First-principles data

Formula  Space group  expt.  Method  Remark  Maximum atom-resolved spin moment [μB]
orthorhombic NiYO<sub>3</sub>  Pnma, #62  NiYO3 (phase not stated): ordered moment 1.4 μB (for Ni, Ni2+ site, expanded octahedra, neutron diffraction)  HSE03  -  1.158
cubic TaZnNdPbO<sub>6</sub>  F-43m, #216  -  LAK  -  2.950
rhombohedral VSr<sub>3</sub>NaO<sub>6</sub>  R-3c, #167  -  r²SCAN  -  0.000
orthorhombic MnLiO<sub>2</sub>  Pmmn, #59  ordered moment 3.69 μB (for Mn, 11 K, neutron powder diffraction)  GGA-PBEsol  -  3.378
rhombohedral NiCoO<sub>3</sub>  R-3, #148  -  PBE+U  -  1.730
tetragonal MnHfSr<sub>2</sub>O<sub>6</sub>  P4/mmm, #123  -  GGA-PBE  not the ground state  2.373
orthorhombic Fe<sub>4</sub>O<sub>5</sub>  Cmcm, #63  -  GGA-PBEsol  not the ground state  3.844
tetragonal Ga<sub>3</sub>Ni<sub>12</sub>Hf  P4/mmm, #123  -  GGA-PBE  -  0.300
orthorhombic NiSnSbF<sub>7</sub>  Cmcm, #63  -  PBE+U  -  1.830
monoclinic MnMgOSe  Pm, #6  -  GGA-PBEsol  -  4.068
MnTe  P63/mmc  ordered moment 4.62 μB (for Mn, at 2 K, by neutron diffraction, on a single crystal)  SCAN  -  4.085
orthorhombic InHg<sub>6</sub>Mn<sub>4</sub>Ba<sub>3</sub>  Immm, #71  -  GGA-PBE  -  3.820
orthorhombic Fe<sub>2</sub>Ca<sub>2</sub>SrO<sub>5</sub>  Immm, #71  -  r²SCAN  -  3.540
Li2Pd3Ni3  Pbam  -  GGA-PBE  -  0.640
tetragonal MoNi<sub>2</sub>O<sub>6</sub>  P4<sub>2</sub>/mnm, #136  -  PBE+U  -  1.470
monoclinic Sn<sub>4</sub>Fe<sub>5</sub>Ti<sub>18</sub>  Pm, #6  -  GGA-PBE  -  0.000